WPt2 (Immm)
functional: r2SCAN
atomic volume: 15.2 A^3/atom

Na2RbAs (No. 59)
functional: r²SCAN+rVV10
atomic volume: 31.1 A^3/atom

AlLuTe3 (No. 62)
functional: HSE06+D3
atomic volume: 31.9 A^3/atom

BeCaPH (No. 129)
functional: HSE06
atomic volume: 14.0 A^3/atom

PdHoSb (No. 62)
functional: r2SCAN
atomic volume: 21.8 A^3/atom

Ta3AuLu12O28 (No. 2)
functional: r²SCANh
atomic volume: 12.5 A^3/atom

Bi4TiBa4 (No. 114)
functional: r²SCAN+rVV10
atomic volume: 42.8 A^3/atom

In12Ga11Ge2P23 (Pm)
functional: r²SCANh
atomic volume: 22.9 A^3/atom

NaAlSnP2 (P3m1)
functional: r²SCAN+rVV10
atomic volume: 24.6 A^3/atom

Pt5TiGe (No. 123)
functional: r2SCAN
atomic volume: 15.7 A^3/atom

K3SbO (No. 2)
functional: r²SCAN+rVV10
atomic volume: 29.8 A^3/atom

Cu7PbCa8F32 (No. 65)
functional: r²SCAN+U
atomic volume: 12.9 A^3/atom

Co7Ge4 (No. 194)
functional: r2SCAN
atomic volume: 11.8 A^3/atom

AuAsS2 (No. 148)
functional: r²SCAN+rVV10
atomic volume: 21.2 A^3/atom

Ni10Zn8PbTe2 (I4/mmm)
functional: r2SCAN
atomic volume: 14.1 A^3/atom

Ca8Ni15O40P (No. 6)
functional: r²SCAN+U
atomic volume: 12.9 A^3/atom

W2La2O9 (No. 60)
functional: r2SCAN
atomic volume: 14.1 A^3/atom
expt.: W2La2O9 (P-1): volume = 13.37 Å³/atom (293 K, diffraction)

AlY5Si6O21 (No. 1)
functional: PBE0
atomic volume: 12.2 A^3/atom

ordered WTe0.5Se1.5 (No. 156)
functional: r²SCAN+rVV10
atomic volume: 21.8 A^3/atom

In2Se2S (No. 156)
functional: r²SCAN+rVV10
atomic volume: 25.6 A^3/atom

Na2CuVS4 (Fddd)
functional: r²SCAN+rVV10
atomic volume: 20.8 A^3/atom

MgPtTeO6 (P-31c)
functional: r2SCAN
atomic volume: 11.3 A^3/atom

ordered MgTe0.2Se0.8 (No. 160)
functional: HSE06+D3
atomic volume: 20.4 A^3/atom

Ir3Ge7 (No. 229)
functional: r2SCAN
atomic volume: 16.5 A^3/atom